{"compound": "Cr2 Se4 Ti1", "space_group": "C2/m", "method": "r²SCAN", "mean density of states in a window of roughly ±0.4 eV centred on EF [states/eV per atom]": 0.291, "spin polarization P close to the Fermi level [%]": 85.95, "largest single-site spin moment (m_max) [μB]": 3.430}
{"compound": "Cu3 In1", "space_group": "Pm-3m", "method": "GGA-PBEsol", "volume [Å³ per atom]": 13.7}
{"compound": "cubic perovskite KNbO₃", "method": "SevenNet-0 (machine-learned potential)", "volume [Å³ per atom]": 13.4, "observed": "KNbO3 (P4mm): volume = 12.98 Å³/atom (diffraction)"}
{"compound": "Cl2 O4 Pb1 Sb2 Sn1", "space_group": "Amm2", "method": "r²SCAN", "formation enthalpy [eV atom⁻¹]": -1.43}
{"compound": "Ag2 Ga1 In1 Pt4", "space_group": "P4/mmm", "system": "2 + 2 superlattice", "method": "MACE-MPA-0 (machine-learned potential)", "volume [Å³ per atom]": 16.5}
{"compound": "C1 N2 Zn1", "space_group": "R-3m", "method": "LDA", "electron effective mass [m_0]": 0.72}
{"compound": "H1 Nb1 S2", "system": "isolated sheet", "method": "HSE06+BSE", "binding energy E_bind of the lowest momentum-direct exciton [eV]": 0.702, "optical gap (lowest bright exciton) [eV]": 3.009}
{"compound": "Ca1 Mg1 Pb2 Sr2", "space_group": "Pmc2₁", "system": "1 + 1 superlattice", "method": "HSE", "calculated E_gap [eV]": 0.27}
{"compound": "P1 Ta1", "space_group": "I4₁md", "method": "r²SCAN", "volume [Å³ per atom]": 15.8}
{"compound": "Cs2 I6 Mo1", "space_group": "P-3m1", "method": "GGA-PBEsol", "mean density of states in a window of roughly ±0.4 eV centred on EF [states/eV per atom]": 0.424, "spin polarization P close to the Fermi level [%]": 85.96, "largest single-site spin moment (m_max) [μB]": 1.635}
{"compound": "Ca4 Cd1 Pt4 Zn1", "space_group": "Pmmm", "system": "1 + 1 superlattice", "method": "HSE", "calculated E_gap [eV]": 0.00}
{"compound": "Hf2NiCu3Al2", "space_group": "P3m1", "method": "OFR2", "calculated E_gap [eV]": 0.00}
{"compound": "N2 Sc1 Ta1", "space_group": "R3m", "method": "GGA-PBEsol", "volume [Å³ per atom]": 10.7}
{"compound": "Co1 Ge2 La1 Si1", "space_group": "I4mm", "method": "MS-PBEl", "mean density of states in a window of roughly ±0.4 eV centred on EF [states/eV per atom]": 0.365}
{"compound": "Cd2 Hg1 Se2 Te1", "space_group": "Imm2", "method": "HSE", "electron effective mass [m_0]": 0.06}
{"compound": "Al1 Sc1 Te2", "space_group": "P-3m1", "system": "4 + 4 superlattice", "method": "HSE", "mean density of states in a window of roughly ±0.4 eV centred on EF [states/eV per atom]": 0.367}
{"compound": "Co3 Cu1", "space_group": "Imm2", "method": "EAM (force field)", "volume [Å³ per atom]": 11.3}
{"compound": "NiAs-type AlAs", "space_group": "P63/mmc", "method": "HSE", "volume [Å³ per atom]": 18.0, "observed": "AlAs (F-43m): volume = 22.67 Å³/atom (diffraction)"}
{"compound": "PdAuNiSn2", "space_group": "P3m1", "method": "LAK", "remark": "doubtful: it includes the strain energy of another functional's geometry", "formation enthalpy [eV atom⁻¹]": -0.07}
{"compound": "Al2 Mg1 S2 Se2", "space_group": "P-4", "system": "2 + 2 superlattice", "method": "B3LYP", "calculated E_gap [eV]": 4.46}
{"compound": "LiNbFeSn", "space_group": "F-43m", "method": "MACE-MPA-0 (machine-learned potential)", "formation enthalpy [eV atom⁻¹]": -0.20}
{"compound": "Co1 Fe1 Ge1 Ru1", "space_group": "R-3m", "system": "2 + 2 superlattice", "method": "HISS", "calculated E_gap [eV]": 0.00}
{"compound": "Cs1 S2 Sb1", "space_group": "R3m", "method": "PET-OMAD-S (machine-learned potential)", "polycrystalline shear modulus in the Voigt-Reuss-Hill approximation [GPa]": 20.45, "Young's modulus (Voigt–Reuss–Hill average) [GPa]": 52.37, "elastic constant C11 [GPa]": 61.91, "elastic constant C12 [GPa]": 25.80, "elastic constant C13 [GPa]": 26.48, "elastic constant C33 [GPa]": 79.24}
{"compound": "cubic perovskite YAlO₃", "method": "r²SCAN", "formation enthalpy [eV atom⁻¹]": -3.58, "observed": "YAlO3 (perovskite, Pnma): formation enthalpy = -1813.4 kJ/mol (298 K)"}